Simulation summary

orthorhombic ZrTiN [#65] / optB88-vdW / average DOS within approximately ±0.4 eV of the Fermi level 0.580 states/eV per atom
monoclinic Ti4CN3(010) slab [#12], 7.5 Å thick film / GGA-PBEsol / work function φ 3.39 eV
YGaAl2N4 [C2/m] / r²SCAN / unit cell dimension a 10.19 Å / length of lattice vector b 3.057 Å / unit-cell parameter c 5.323 Å / ρ 5.458 g/cm3 / average nearest-neighbor distance 2.051 Å / conventional unit cell angle β 99.79 degrees
monoclinic Be3ZnSTeSe2(010) slab [#8], 15.2 Å thick film / GGA-PBEsol / computed electronic band gap 1.64 eV
Si, C(Si), substitution level 1/54 / PET-OMat-S (machine-learned potential) / substitution energy E_sub 1.48 eV
orthorhombic TiIrO4 [#65], neutral V(O) (next to 1 Ir and 2 Ti), 24-site supercell, all Δμ = 0 relative to the elemental phases / r²SCAN (remark: doubtful: it includes the strain energy of another functional's geometry) / E_f 3.91 eV
monoclinic BiSbSeTe2 [#11], free-standing 2D crystal, number of layers: 1 / PBE+D3(BJ) / E_vac − E_VBM 5.11 eV
tetragonal BaMnGe(100) slab [#129], 9.9 Å thick film / DFT-LDA (remark: doubtful: this method may have relaxed the cell to another structure than the given one) / surface energy γ 0.76 J/m^2
eta2-AlCu [C2/m], (100) surface, 6.0 Å film / GGA-PBE / work function φ 4.26 eV
MgHgSeTe [R3m], (11-20) surface, 11.1 Å film / GGA-PBE / EA 4.09 eV
monoclinic Ta3Ge2Si4(001) slab [#5], 20.0 Å thick film / PW91 (remark: doubtful: it includes the strain energy of another functional's geometry) / surface energy γ 1.91 J/m^2
tetragonal Cs2PdHgI6 [#139] / GGA-PBE / unit cell dimension a 8.673 Å / unit-cell parameter c 11.93 Å
Zr3Te2S [R32] / PET-MAD-S 1.6 (machine-learned potential) / modulus of rigidity (Hill average) 65.90 GPa / E_VRH 163.1 GPa / ω_max(Γ) of the simulation cell 265.4 cm-1 / mixing energy relative to ZrTe and ZrS in the P-6m2 structure 110.9 meV atom⁻¹
Bi2Te3, neutral V(Te) (6-fold site) in a sheet, 35 atoms per supercell / GGA-PBEsol / EA 4.27 eV
monoclinic Ge3F8 [#14] / rev-vdW-DF2 / computed width of the largest electronic gap close to E_F 4.197 eV / computed HOMO-LUMO energy gap ΔE_HL 4.197 eV
trigonal Ti6Si6C11As [#156], pair in the middle configuration / GGA-PBEsol / pair interaction energy (negative = attractive) -0.860 eV
SrAl2Si2 [P-3m1], (10-11) surface, 6.5 Å film / r²SCAN / EA 3.39 eV
fully lithiated graphite (LiC6), neutral V(C), -3% biaxial (0001) strain, 42-atom supercell, C-rich conditions / PET-MAD-S 1.6 (machine-learned potential) / E_f 4.69 eV
orthorhombic MgTiN2(001) slab [#62], 3.6 Å thick film / PBE+rVV10L (remark: doubtful: it includes the strain energy of another functional's geometry) / surface energy γ 1.50 J/m^2
tetragonal YVO4(110) slab [#141], 7.5 Å thick film / PBEsol+U (remark: doubtful: it includes the strain energy of another functional's geometry) / surface energy γ 0.86 J/m^2
monoclinic Ta3CN2 [#8], O(N) (site 1 of 2), substitution level 1/12 / GGA-PBEsol / average DOS within approximately ±0.4 eV of the Fermi level 0.368 states/eV per atom
hexagonal GaS, free-standing 2D crystal, number of layers: 1 / HSE06@PBE / computed electronic band gap 3.33 eV; vs experimental value: GaS (hexagonal layered, P63/mmc): optical gap 3.02 eV (few layers, film, 2 layers, UV-visible absorption spectroscopy)
icosahedral boron arsenide (B6As), Si(B) (next to 6 B), substitution level 1/24 / MACE-MPA-0 (machine-learned potential) / substitution energy E_sub 1.34 eV
hcp Zn(10-10) slab [#194], 9.1 Å thick film / DFT-LDA / computed electronic band gap 0.00 eV; vs experimental value: bulk Zn (P63/mmc): band gap 0 eV (a metal, no gap)
orthorhombic Lu2YN3 [#71] / GGA-PBE / unit cell dimension a 3.401 Å / length of lattice vector b 4.813 Å / unit-cell parameter c 10.21 Å
GaSe, neutral V(Se) in a sheet, -0.8% in-plane biaxial strain, 36-atom supercell / HSE06@PBE / computed width of the largest electronic gap close to E_F 1.419 eV / computed HOMO-LUMO energy gap ΔE_HL 1.419 eV
Ga2O3, (100) film, about 12 Å thick, with Al for the outermost Ga / DFT-LDA / computed minimum vertical band gap 2.741 eV
monoclinic Ga6TeSe5 [#8] / HSE06@PBE / computed minimum vertical band gap 1.522 eV
tetragonal Sr2HfTiO6(100) slab [#87], 11.2 Å thick film / GGA-PBEsol / EA 3.17 eV
rhombohedral Ga3AlO6 [#146], neutral V(O) (site 1 of 2), 40-site supercell, all Δμ = 0 relative to the elemental phases / GGA-PBEsol / E_f 5.25 eV
3R-CuRhO2, neutral V(Cu), +3% biaxial strain in the (0001) plane, 28-atom supercell / GGA-PBE (remark: doubtful) / net spin magnetic moment per cell 0.932 μ_B
monoclinic MgZn5Al4N8 [#5] / r²SCAN / mean atomic volume 12.6 Å³/atom